Calculated properties

orthorhombic Ga1 Pt1 Re2 (space group Pmmm, #47) (on the lattice of Mn2PtGa) was studied in r2SCAN, where its mean density of states in a window of roughly ±0.4 eV centred on E_F equals 0.810 states/eV per atom.
Within HSE06@PBE, Ge6Sn2Se7Te (space group Pm) is found to have a calculated min. direct gap of 0.575 eV.
monoclinic Ge1 Hf2 Si3 Zr2 (space group Pm, #6) was studied in PBEsol, where its E_f equals -0.9 eV per atom.
In the lab, Na3YCl6 (P21/c) shows a volume of 25.23 Å³/atom (293 K, diffraction). Na3YCl6 (space group R-3) was studied in PET-OMat-S (machine-learned potential), where its volume per atom equals 28 A^3/atom.
Within PBE+D3(BJ), rhombohedral Mo1 Se1 Te1 (space group R3m, #160) is found to have a lattice parameter a of 3.393 Å, a length of lattice vector c of 19.65 Å, a density ρ of 7.691 g cm⁻³ and an average distance from each atom to its closest neighbor of 2.595 Å.
hcp Al (space group P63/mmc) was studied in PET-MAD-S 1.6 (machine-learned potential), where its lowest optical-branch frequency at the BZ center (negative for an imaginary mode) equals 159.3 cm^-1.
orthorhombic Co2 Fe1 Ni1 (space group Pmm2, #25) was studied in PBEsol, where its mean density of states in a window of roughly ±0.2 eV centred on E_F equals 0.880 states/eV per atom, its average band velocity magnitude at E_F equals 3.002 10⁵ m/s, its spin polarisation of the electronic states near the Fermi level equals -63.36 % and its max. atomic spin moment m_s equals 2.617 Bohr magnetons.
tetragonal Ag3 Au3 Cu2 (space group P-4m2, #115) (-3% biaxial strain in the (001) plane) was studied in PBE, where its volume per atom equals 16 A^3/atom.
PbSb2O6 (space group P-31m) was studied in PBEsol (remark: doubtful: two programs disagree under PBEsol), where its birefringence (n_e − n_o) equals -0.052.
cubic In3 Li1 (space group Pm-3m, #221) was studied in r2SCAN, where its isotropic aggregate V_P equals 2.991 km/s, its transverse elastic wave velocity in the polycrystal equals 1.409 km/s and its Debye temperature (elastic) equals 166.1 K.
Within PET-OMat-S (machine-learned potential), orthorhombic Co2 Ru1 Si6 (space group Immm, #71) is found to have a lowest optical-branch frequency at the BZ center (negative for an imaginary mode) of 90.69 cm^-1.
Within r2SCAN, 4H-GeC (+2% biaxial strain in the (0001) plane, other dimensions held) is found to have a lowest optical-branch frequency at the BZ center (negative for an imaginary mode) of 123.5 cm^-1.
Within PBE, HfWSn2O8 (space group Pmmm) (on the lattice of HfWTi2O8) is found to have a mean density of states in a window of roughly ±0.4 eV centred on E_F of 0.314 states/eV per atom.
TiNb (space group I41/amd) was studied in PBE (remark: doubtful: it includes the strain energy of another functional's geometry), where its ΔE vs. Cmmm order equals 0.205 meV/atom.
Within PBE, tetragonal C4 Cr4 Nd1 (space group P4_2/nmc, #137) is found to have a volume per atom of 10 A^3/atom.
tetragonal Ag3 Ni1 (space group I4/mmm, #139) was studied in MACE-MPA-0 (machine-learned potential) (remark: without LO-TO splitting), where its highest-frequency Γ mode without LO–TO splitting equals 172 cm^-1.
Within PBE, monoclinic Bi3 Ni2 Sb1 (space group P2_1, #4) is found to have a lattice parameter a of 6.509 Å, a b lattice parameter of 6.506 Å, a length of lattice vector c of 6.510 Å and a β angle of the conventional unit cell of 91.00 °.
Within PET-OMAD-S+D3(BJ) (machine-learned potential), spinel TiS2 is found to have a lowest optical-branch frequency at the BZ center (negative for an imaginary mode) of 127.6 cm^-1.
GeSiN2 (space group P-6m2) was studied in rev-vdW-DF2, where its volume per atom equals 12 A^3/atom.
Within PBE, tetrataenite (NiFe) (-1% biaxial strain in the (001) plane) is found to have a lowest optical-branch frequency at the BZ center (negative for an imaginary mode) of 202.8 cm^-1.
WMo (space group Cmmm) was studied in CHGNet 0.3.0 (machine-learned potential) (remark: without LO-TO splitting), where its highest-frequency Γ mode without LO–TO splitting equals 163 cm^-1.
A 2D sheet of ordered GeSe0.5Te0.5 was studied in PBE0@PBE, where its electron affinity equals 3.2 eV.
monoclinic Ga1 In1 O3 (space group C2/m, #12) was studied in r2SCAN, where its conduction-band effective mass equals 0.21 m0.
Experimentally, unstrained BN (phase not stated) has a band gap of 5.9 eV (298 K). w-BN (space group P6_3mc, #186) (+2% uniaxial strain along [1-100]) was studied in GW (G0W0 from PBE), where its calculated E_g equals 6.7 eV.